First-principles data

crystal & space group & case & experimental value & method & remark & result \\
\hline
In7GaSe6S2 & Pm & - & - & DFT (LDA) & - & calculated largest spacing between adjacent energy levels near the Fermi level 0.331 eV; calculated gap between the highest occupied and lowest unoccupied levels 0.331 eV \\
Y4BSe2S & Cmmm & - & - & HSEsol & - & calculated band gap 0.00 eV \\
AlGaN$_{10}$Sc$_6$Y$_2$ & C2 & - & - & SevenNet-l3i5 (machine-learned potential) & doubtful: the cell and its end members may not have kept one structure & alloy formation enthalpy from the Imm2 parent compounds YSc$_3$GaN$_5$ and YSc$_3$AlN$_5$ -4.905 meV per atom \\
Se$_4$TiZr & P2/m & Sb substituting for Ti ($\mathrm{Sb_{Ti}}$), 1 in 4 & - & r2SCAN+D3(BJ) & - & substitution energy E$_{sub}$ 3.55 eV \\
Cl$_3$Co & - & neutral Cl on the Co site ($\mathrm{Cl_{Co}}$) in a sheet, 32-atom cell & - & hybrid DFT (HSE06) & - & calculated largest spacing between adjacent energy levels near the Fermi level 1.580 eV; calculated gap between the highest occupied and lowest unoccupied levels 1.369 eV; total spin magnetic moment of the cell 2 Bohr magnetons; maximum local spin moment 0.438 Bohr magnetons \\
Hf3Ti3GeSi2 & P31m & Ta substituting for Hf, 1 in 9 & - & PET-MAD-S 1.6 (machine-learned potential) & - & substitution energy E$_{sub}$ 0.42 eV \\
Sn3Ge3Si & Cm & In substituting for Sn (site 5 of 6), 1 in 18 & - & optB88-vdW & doubtful: it includes the strain energy of another functional's geometry & substitution energy E$_{sub}$ 0.15 eV \\
BeZnS2 & Pmn21 & (010) surface, 21.7 Å film & - & hybrid DFT (HSE06) & - & calculated minimum direct band gap 3.976 eV \\
Br$_6$Cs$_2$MnSr(10$\bar{1}$0) slab & P$\bar{3}$m1 & 6.7 Å film & - & HISS & - & E$_{vac}$ − E$_{CBM}$ 1.38 eV \\
Bi$_2$Ca$_2$SSr$_2$ & I4/mmm & - & - & DFT (LDA) & - & calculated band gap 0.56 eV \\
famatinite Cu3SbS4 & I-42m & P substituting for Sb, 1 in 4 & - & DFT (r2SCAN) & - & substitution energy E$_{sub}$ -0.17 eV \\
Cu$_2$MgZn$_4$ & I4/mmm & - & - & hybrid DFT (HSE06) & - & calculated band gap 0.00 eV \\
As$_7$B$_2$GaIn$_4$ & Imm2 & neutral vacant B site ($\mathrm{Va_{B}}$), 28-atom cell & - & hybrid DFT (HSE06) & - & calculated gap between the highest occupied and lowest unoccupied levels 0.000 eV \\
CuAlSeTe & Cc & (010) surface, 8.2 Å film & - & hybrid DFT (HSE06) & - & specific surface energy 0.38 J/m2 \\
Ba$_2$O$_2$RuSe$_2$(010) slab & C2/m & 10.0 Å film & - & r2SCAN+D3(BJ)-ATM & - & net magnetization 0.29 Bohr magnetons per atom \\
Ir$_3$La$_2$Ru(10$\bar{1}$0) slab & P6$_3$/mmc & 9.4 Å film & - & DFT (r2SCAN) & - & ⟨d$_{NN}$⟩ 2.773 Å; film thickness (nucleus to nucleus) 8.118 Å; separation of the closest pair of atoms 2.550 Å \\
AsIn$_3$P$_2$(100) slab & Pmn2$_1$ & 4.2 Å film & - & TASK & - & calculated minimum direct band gap 2.733 eV \\
B-type O$_3$Sc$_2$ & C2/m & Cu substituting for Sc ($\mathrm{Cu_{Sc}}$) (site 2 of 3), 1 in 12 & - & hybrid DFT (HSE06) & - & substitution energy E$_{sub}$ 8.90 eV \\
PdNi & P3m1 & (11-20) surface, 4.0 Å film & - & SevenNet-l3i5 (machine-learned potential) & - & specific surface energy 1.74 J/m2 \\
Au3Ag2In2 & C2/m & - & - & DFT-PBEsol & - & lattice constant a 13.08 Å; cell length b 3.087 Å; lattice constant c 7.160 Å; density 13.17 g/cm³; ⟨d$_{NN}$⟩ 2.805 Å; conventional unit cell angle β 115.3 ° \\
Fe$_4$S$_5$Se & C2 & - & - & v2-sregTM & - & calculated band gap 0.00 eV \\
Hf$_3$N$_8$TiZr$_4$ & Cm & neutral native N interstitial ($\mathrm{N_{i}}$), 48-atom cell, from the pure elements & - & DFT (LDA) & doubtful: it includes the strain energy of another functional's geometry & formation energy 1.38 eV \\
Eu$_2$IP(11$\bar{2}$0) slab & R$\bar{3}$m & 6.4 Å film & - & HISS & - & net magnetization 3.50 Bohr magnetons per atom \\
Fe4Pt3Pd2 & C2/m & (001) surface, 7.7 Å film & - & MACE-MPA-0 (machine-learned potential) & - & specific surface energy 1.97 J/m2 \\
Ta3TeI7 & P63mc & - & - & optB88-vdW & - & conduction-band effective mass 0.92 mₑ \\
Mg$_2$N$_2$Zn(110) slab & I4/mmm & 11.1 Å film & - & DFT (LDA) & doubtful: the cell isn't fully relaxed & calculated band gap 0.81 eV \\
InNi$_5$P & P4/mmm & Ag substituting for Ni ($\mathrm{Ag_{Ni}}$) (12-fold site), 1 in 20 & - & r2SCAN+rVV10 & - & density of electronic states g(E) within roughly 0.4 eV on either side of the Fermi level 0.374 states/eV per atom \\
Ir$_2$SbY$_5$ & I4/mcm & - & - & DFT (r2SCAN) & - & density of electronic states g(E) within roughly 0.4 eV on either side of the Fermi level 0.804 states/eV per atom \\
AlCCrHf & P$\bar{6}$m2 & Sn substituting for Al ($\mathrm{Sn_{Al}}$) (next to 6 Al and 6 Cr), 1 in 8 & - & hybrid DFT (HSE06) & - & density of electronic states g(E) within roughly 0.4 eV on either side of the Fermi level 0.235 states/eV per atom; spin polarization near the Fermi level -4.29 %; total spin magnetic moment of the cell 17.24 Bohr magnetons; maximum local spin moment 2.364 Bohr magnetons \\
MoPd2 & Cmcm & (110) surface, 8.3 Å film & - & SOGGA & - & density of electronic states g(E) within roughly 0.2 eV on either side of the Fermi level 1.071 states/eV per atom \\
AgAlCuGaSe$_4$ & Pm & - & - & DFT (r2SCAN) & - & S-wave velocity of the polycrystalline material 2.043 km/s; Θ$_D$ (elastic) 239.7 K \\
tetragonal Rb$_2$KInF$_6$ & - & - & a = 6.421, c = 9.101 Å (270 K, diffraction) & DFT (r2SCAN) & - & lattice constant a 6.350 Å; lattice constant c 9.262 Å \\